Calculations on Be₅Ti (space group P6/mmm, #191) with RPA@r2SCAN yield a formation energy from the elements of -0.2 eV atom⁻¹.

With DFT (r2SCAN), we obtain for Ti₃MoIr₂ (space group Cmmm, #65) (remark: without LO-TO splitting) an ω_max(Γ) of 296 cm-1.

With DFT (r2SCAN), we obtain for HfRhPtAu (space group Pmmm, #47) a formation energy from the elements of -0.9 eV atom⁻¹.

With MACE-MPA-0 (machine-learned potential), we obtain for RuNi₂Ge₄ (space group R3̄m, #166) a C44 of 69.37 GPa, a Poisson's ratio (Voigt–Reuss–Hill average) of 0.366, a polycrystalline longitudinal sound velocity of 4.746 km/s, a polycrystalline shear wave velocity of 2.180 km/s and a Debye temperature from elastic wave velocities of 294.2 K.

With DFT (r2SCAN), we obtain for Na₆AgAuO₂ (space group P6̄m2, #187) (remark: without LO-TO splitting) an ω_max(Γ) of 510 cm-1.

Calculations on Ir₂PtNi (space group I4̄m2, #119) (biaxial ε_∥ = -0.75%, (001) plane) with rMS-RPBEl yield a density of states within about 0.2 eV of the Fermi energy of 1.108 states/eV per atom, a mean carrier speed at the Fermi energy of 3.542 10⁵ m/s, an E(ε) − E(0) of 2.388 meV atom⁻¹ and a mean in-plane stress (negative in compression) of -4.033 GPa.

Calculations on Sr₃Ti₂ZrO₉ (space group P3̄m1, #164) (biaxial ε_∥ = -2.4%, (0001) plane) with GW (G0W0@HSE06) yield a calculated lowest direct band-gap energy E_dir of 4.500 eV.

Calculations on Mo₃TiC₂Ge₂ (space group P3m1, #156) with PET-OMat-S (machine-learned potential) yield a wavenumber of the lowest-lying optical phonon at the Brillouin zone centre (negative if imaginary) of 88.19 cm-1.

With PET-OMat-S (machine-learned potential), we obtain for CsAgSnCl₆ (space group P312, #149) a wavenumber of the lowest-lying optical phonon at the Brillouin zone centre (negative if imaginary) of 22.10 cm-1.

With DFT (PBEsol), we obtain for ordered In₀.₇₅Al₀.₂₅As₀.₂₅Sb₀.₇₅ (space group Amm2, #38) a wavenumber of the lowest-lying optical phonon at the Brillouin zone centre (negative if imaginary) of 33.27 cm-1.

With PBEsol+DMFT, we obtain for ScMoB₂ (space group Amm2, #38) a largest screened d-shell local moment in the paramagnetic phase of 0.111 Bohr magnetons, an instantaneous d-shell moment (maximum over sites) of 1.743 Bohr magnetons and a mass enhancement factor of 1.086.

With SevenNet-0 (machine-learned potential), we obtain for γ-MoNi₃ a formation energy from the elements of -0.2 eV atom⁻¹.

Calculations on YBiO2F2 (space group P-4m2) with DFT (r2SCAN) yield an a of 3.887 Å, a c-axis length of 5.582 Å, a density of 7.244 g/cm^3 and a mean NN distance of 2.333 Å.

Calculations on ZnSiN₂ (space group P3m1, #156) (6 GPa) with PBEsol on HSE06 bands+SOC yield a one-third of the trace of the electron mobility tensor at room temperature of 502.3 cm² V⁻¹ s⁻¹, a basal-plane electron mobility at room temperature of 532.1 cm² V⁻¹ s⁻¹, a μ_e,∥c (300 K) of 442.9 cm² V⁻¹ s⁻¹, a directionally averaged hole mobility at room temperature of 33.09 cm² V⁻¹ s⁻¹, a hole drift mobility μ_p (⊥ c, T = 300 K) of 42.97 cm² V⁻¹ s⁻¹ and a mobility of holes in the c direction at room temperature of 13.32 cm² V⁻¹ s⁻¹.

Calculations on Ga₂Te₅ (space group I4/m, #87) with revM06 yield a calculated lowest direct band-gap energy E_dir of 3.194 eV. In experiments on Ga2Te5 (I4/m), the smallest direct gap is 1.36 eV (film, optical absorption corrected for scattering).

With HSE06+D3(BJ), we obtain for InBi (space group P4/nmm) a wavenumber of the lowest-lying optical phonon at the Brillouin zone centre (negative if imaginary) of 47.72 cm-1.

With SevenNet-l3i5+D3(BJ) (machine-learned potential), we obtain for GdSeF (space group P4/nmm, #129) a mean atomic volume of 18 A^3/atom.

Calculations on Bi₂Se₃ (space group P2₁/m, #11) (biaxial ε_∥ = -1.5%, (100) plane) with DFT (PBEsol) (remark: doubtful) yield a static relative permittivity of 48. Measurements on unstrained Bi2Se3 (rhombohedral tetradymite, R-3m) find a static permittivity of 113 (in the basal plane).

Calculations on Bi₂O₂Se (space group I4/mmm, #139) (+1.5% uniaxial deformation along [001]) with DFT (PBEsol) yield an E(ε) − E(0) of 1.201 meV atom⁻¹ and a σ_uniaxial (tensile > 0) of 1.577 GPa.

With DFT (r2SCAN), we obtain for ordered In₀.₂₅Al₀.₂₅Ga₀.₅Sb (space group Amm2, #38) a wavenumber of the lowest-lying optical phonon at the Brillouin zone centre (negative if imaginary) of 36.93 cm-1.

With r2SCAN+D3(BJ), we obtain for SnInPSe (space group P3m1) (on the lattice of SnInAsSe) a mean NN distance of 2.616 Å and an average distance from the P site to its 3 nearest neighbors of 2.582 Å.

Calculations on Cd₂ZnS₃ (space group P6₃mc, #186) with vdW-DF-cx (remark: doubtful: it includes the strain energy of another functional's geometry) yield a formation energy from the elements of -0.8 eV atom⁻¹.

With DFT (PBEsol), we obtain for ordered CdS₀.₂₅Se₀.₂₅Te₀.₅ (space group Amm2, #38) a formation energy from the elements of -0.5 eV atom⁻¹.

Calculations on ZnAu2GeS2Se2 (space group C2) with r2SCAN+D3(BJ) yield a reciprocal of the direction-averaged inverse hole effective mass of 0.317 m_e.